First-principles data

* Zr5Te6 [P-3m1], Sc substituting for Zr (site 4 of 4), 1 in 15: SG4 density of electronic states g(E) within roughly 0.4 eV on either side of the Fermi level 0.623 states/eV per atom
* Zr5Sb3P [P6_3/mcm], neutral missing phosphorus atom, 36-atom supercell: DFT-HSE06 density of electronic states g(E) within roughly 0.4 eV on either side of the Fermi level 0.452 states/eV per atom
* Co2AsO4Cl [P21/m], Ge substituting for As, 1 in 4: HISS (remark: doubtful) calculated largest eigenvalue gap in the neighborhood of the Fermi level 2.062 eV
* ZnTiN2 [Pna21], (010) surface, 9.7 Å film: DFT-HSE06 surface energy γ 1.7 J/m²
* MgCuAs [P3m1], (11-20) surface, 8.2 Å film: HSE03 calculated bandgap 0.6 eV
* TiNbCo4Al2 [P-4m2], neutral Nb vacancy, 32-atom cell: DFT-r2SCAN mean outward displacement of first-shell atoms from the defect site -0.056 Å, maximum atomic displacement in the host lattice 0.270 Å
* La6IrTe2 [P31m], selenium atom occupying a tellurium lattice site, substituted fraction x = 1/6: optB88-vdW (remark: doubtful: it includes the strain energy of another functional's geometry) substitution energy -0.4 eV
* VS2 [Cmce], 2D form, 2L: DFT (LDA) calculated bandgap 0.0 eV
* Li3TaO4 [P2/c], nitrogen atom occupying an oxygen lattice site (5-fold site), substituted fraction x = 1/16: DFT-HSE06 (remark: doubtful) calculated largest eigenvalue gap in the neighborhood of the Fermi level 2.885 eV, M_tot per cell 1 μ_B [observed: undoped Li3TaO4 (alloy, Fm-3m): band gap 4.65 eV]
* Y2PtSi [P21/m], (001) surface, 21.9 Å film: DFT-r2SCAN mean distance to the closest neighbouring atom 2.788 Å, film thickness measured between the outermost atomic centers 20.62 Å, smallest interatomic separation 2.643 Å
* AlSiTe [R-3m], 2D form, 2L: DFT (LDA) electron affinity 3.6 eV
* (100) perovskite LuGaO3 surface [Pnma], 8.3 Å thick layer: HISS calculated bandgap 4.9 eV